Computed values

r²SCAN run on TaSnSe4 (tantalum tin selenide) (space group P2/m), 2D slab, 1L nanosheet finished: work function = 5.37 eV
MS2 run on Ge2Si7C3 (space group Cm), neutral silicon-site vacancy (V_{Si}) (site 7 of 7), periodic cell with 36 atoms (remark: doubtful: the moment doesn't fit the electron count, so bands are partly filled on this k-mesh) finished: net spin magnetization integrated over the cell = 0.801 μ_B, maximum spin magnetic moment on a single atom = 0.175 μ_B
r²SCAN run on Ti3WSi8 (space group C2), neutral Ti vacancy (site 2 of 2), 36-atom cell finished: density of states within about 0.4 eV of the Fermi energy = 0.315 states/eV per atom
PBEsol run on D023 ZrAl3 (space group I4/mmm), (100) surface, 6.0 Å film finished: E_surf = 1.89 J m-2
PBEsol run on CdMg3Te4 (space group Pm) finished: volume = 33.6 Å³/atom
SevenNet-l3i5 (machine-learned potential) run on intermetallic NiSn (space group Pnma) (remark: doubtful: it relaxed to a cell whose proportions differ from the given one's by over 8%) finished: volume = 16.5 Å³/atom [measured: NiSn (P63/mmc): volume = 18.18 Å³/atom (diffraction)]
LDA run on SnPtSe4 (tin platinum selenide) (space group C2/m), 2D slab, 1L nanosheet finished: electron affinity χ = 4.92 eV
PBE run on Ni2GeSi (space group P2_1/m) finished: density of states within about 0.4 eV of the Fermi energy = 0.324 states/eV per atom
PBE run on zinc blende GaP(110) surface (space group F-43m), 11.6 Å thick film finished: electron affinity χ = 4.14 eV [measured: electron affinity = 3.45 eV (single crystal, (110) face, cleaved surface, approximate preliminary value, photoemission)]
MACE-MPA-0 (machine-learned potential) run on VO2(B) (space group C2/m) finished: volume = 12.0 Å³/atom [measured: volume = 11.42 Å³/atom (diffraction)]
r²SCAN run on TiNb2N3 (titanium niobium nitride) (space group Cmcm), substitutional hafnium impurity at the niobium site (Hf_{Nb}) (site 1 of 2), x_Hf = 12.5% finished: density of states within about 0.4 eV of the Fermi energy = 0.380 states/eV per atom
PBEsol run on HfTi3O8 (hafnium titanium oxide) (space group P2) finished: lattice constant a = 4.635 angstrom, length of lattice vector b = 5.547 angstrom, lattice parameter c = 4.959 angstrom
rev-vdW-DF2 run on HfZrTiSe6 (hafnium zirconium titanium selenide) (space group P3m1), substitutional bromine impurity at the selenium site (Br_{Se}) (site 5 of 6), x_Br = 16.7% finished: density of states within about 0.4 eV of the Fermi energy = 0.352 states/eV per atom
PBE+D4 run on orthorhombic SiSe2 (space group Ibam), neutral silicon-site vacancy (V_{Si}), supercell size: 36 atoms, chemical potential limit: Si-rich (remark: doubtful: it includes the strain energy of another functional's geometry) finished: energy of formation = 3.51 eV
PW91 run on In6AlAs7 (space group P1), Cd substituting for In (site 2 of 6), 1 in 12 finished: calculated energy of the lowest unoccupied state relative to the highest occupied state = 0.000 eV
r²SCAN run on ZrCuSiAs (space group P4/nmm), substitutional germanium impurity at the arsenic site (Ge_{As}), substituted fraction x = 1/8 finished: density of states within about 0.4 eV of the Fermi energy = 0.180 states/eV per atom
PBEsol run on Li2Si (lithium silicide) (space group R-3m), neutral silicon-site vacancy (V_{Si}), periodic cell with 24 atoms finished: maximum atomic displacement in the host lattice = 0.585 angstrom
revPBE run on α-CsCl (space group Pm-3m), (110) surface, 14.4 Å film (remark: doubtful: it includes the strain energy of another functional's geometry) finished: E_surf = 0.05 J m-2
LDA run on SnGe4 (tin germanide) (space group C2/m) finished: density of states within about 0.4 eV of the Fermi energy = 0.087 states/eV per atom
MACE-MPA-0 (machine-learned potential) run on Sc3In2N5 (scandium indium nitride) (space group C2/m), neutral nitrogen-site vacancy (V_{N}) (next to 3 In and 3 Sc), 30-site supercell, all Δμ = 0 relative to the elemental phases finished: energy of formation = 2.00 eV
PBE+D3(BJ) run on SnSSe (space group C2/m) finished: lattice constant a = 13.48 angstrom, length of lattice vector b = 3.758 angstrom, lattice parameter c = 6.490 angstrom, ρ = 5.251 g/cm^3, mean distance to the closest neighbouring atom = 2.636 angstrom, cell angle beta (conventional cell) = 117.9 degrees
optB88-vdW run on HfMo2Si6 (hafnium molybdenum silicide) (space group C222), (001) surface plane, 6.5 Å thick film finished: work function = 4.46 eV
SCAN run on monoclinic Cu2SnS3(010) surface, 11.4 Å thick film (remark: doubtful: it includes the strain energy of another functional's geometry) finished: E_surf = 0.52 J m-2
PBE run on delta′-NbN (space group P63/mmc) finished: density of states within about 0.4 eV of the Fermi energy = 0.213 states/eV per atom